Computed values

Compound & Symmetry & Case & Functional & Remark & Result & experiment \\
\hline
monoclinic InAl$_2$GaSb$_3$As & Pm, monoclinic & - & SG4 & - & enthalpy of formation -0.05 eV per atom & - \\
cubic ordered Mg$_{0.25}$Cd$_{0.75}$Te & Pm$\bar{3}$m, cubic & - & PET-OMat-S (machine-learned potential) & - & enthalpy of formation -0.41 eV per atom & - \\
rhombohedral In$_2$PbZnCl$_6$ & R$\bar{3}$, rhombohedral & - & MS2 & doubtful: it includes the strain energy of another functional's geometry & enthalpy of formation -0.97 eV per atom & - \\
trigonal Nb$_2$MoReSe$_8$ & P3m1, trigonal & -3% (0001) biaxial strain, out-of-plane dimension fixed & r²SCAN+rVV10 & - & density of states within about 0.4 eV of the Fermi energy 0.546 states/eV per atom; energy relative to the unstrained structure 26.36 meV atom⁻¹; mean in-plane stress σ$_∥$ (positive = tensile) -6.402 GPa & - \\
triclinic C$_{10}$H$_{12}$P$_2$O$_4$ & P$\bar{1}$, triclinic & pressure: 0.5 GPa & HSE06+D3 & - & computed minimum vertical band gap 4.800 eV; harmonic average of the effective mass of holes over crystal directions 2.144 m0 & - \\
triclinic CH$_2$N$_4$ & P1, triclinic & - & LDA & - & computed minimum vertical band gap 5.052 eV & - \\
rhombohedral Al4C3 & R-3m & - & PBEsol & - & enthalpy of formation -0.11 eV per atom & formation enthalpy = -0.307 eV per atom (at 298 K, by solution calorimetry) \\
orthorhombic W$_4$Ir$_2$PtAg & Pmm2, orthorhombic & -0.5% equibiaxial strain in (001) & PBEsol & - & volume 14.9 Å³ per atom & - \\
rhombohedral Hg$_3$Zn$_4$Te$_7$ & R3m, rhombohedral & - & PBEsol & - & computed E$_g$ 0.00 eV & - \\
cubic YPb$_3$ & Pm$\bar{3}$m, cubic & - & r2SCAN & - & mass density 10.27 g cm⁻³; mean NN distance 3.438 Å; unit-cell edge length a 4.862 Å; average Pb-site bond length (12 nearest neighbors) 3.438 Å & a = 4.814 Å (diffraction) \\
Li9Mg2CdO3 & P-3m1 & - & PBEsol & - & density of states within about 0.4 eV of the Fermi energy 0.389 states/eV per atom & - \\
tetragonal HfNiC$_2$ & P4/nmm, tetragonal & - & WC & - & computed E$_g$ 0.00 eV & - \\
cubic Ca$_8$Co & Fm$\bar{3}$m, cubic & ε_[110] = +0.75%, uniaxial & HSE12s & - & computed E$_g$ 0.00 eV & - \\
thiourea phase V (thiocarbamide) & - & - & mBJ & - & CBM effective mass 1.82 m0 & - \\
orthorhombic CdSnZn$_2$Te$_4$ & Aem2, orthorhombic & - & PBEsol & - & ΔE relative to the I$\bar{4}$ configuration 2.840 meV atom⁻¹ & - \\
cubic Fe (elemental iron) & Fm$\bar{3}$m, cubic & +1.2% [001]/[110] shear strain & r2SCAN & - & computed E$_g$ 0.00 eV & unstrained Fe (Im-3m): band gap = 0 eV (a metal, no gap) \\
orthorhombic CsNiO$_2$ & Cmcm, orthorhombic & FM & PBEsol & - & maximum site-projected spin moment 0.603 μ_B & - \\
orthorhombic TiNbRh$_2$Cu & Ama2, orthorhombic & cell parameters taken from TiNbCo$_2$Cu & r2SCAN & - & density of states within about 0.4 eV of the Fermi energy 0.663 states/eV per atom & - \\
NbW3S4Se4 & P-6m2 & -1% biaxial strain in the (0001) plane & HSE06+D3(BJ) & - & computed E$_g$ 0.00 eV & - \\
orthorhombic KNaTa$_2$O$_6$ & Amm2, orthorhombic & +3% (100) biaxial strain, out-of-plane dimension fixed & PBEsol & without LO-TO splitting & highest optical phonon frequency at Γ 837 1/cm & - \\
orthorhombic AlGaS$_2$Se & Cmc2$_1$, orthorhombic & +0.8% equibiaxial strain in (010) & r²SCAN+D3(BJ) & - & harmonic average of the effective mass of holes over crystal directions 0.756 m0; energy relative to the unstrained structure 1.310 meV atom⁻¹; mean in-plane stress σ$_∥$ (positive = tensile) 1.351 GPa & - \\
tetragonal WC (tungsten monocarbide) & P4/nmm, tetragonal & - & r2SCAN & - & enthalpy of formation 0.24 eV per atom & WC (hexagonal, P-6m2): formation enthalpy = -38.1 kJ/mol (298 K, error above 10%) \\
trigonal Ta$_4$Al$_2$CN & P312, trigonal & - & PET-OMat-S (machine-learned potential) & - & bulk modulus K 184 GPa & - \\
tetragonal WFeCo$_6$ & P4/mmm, tetragonal & - & MACE-MPA-0 (machine-learned potential) & not the ground state & G$_{Hill}$ 100.2 GPa; Young's modulus (Voigt–Reuss–Hill average) 256.2 GPa; highest Γ-point phonon frequency of the simulation cell 243.1 1/cm; Poisson's ratio (Hill) 0.279; isotropic aggregate V$_P$ 5.516 km/s; aggregate shear-wave velocity V$_S$ 3.055 km/s & - \\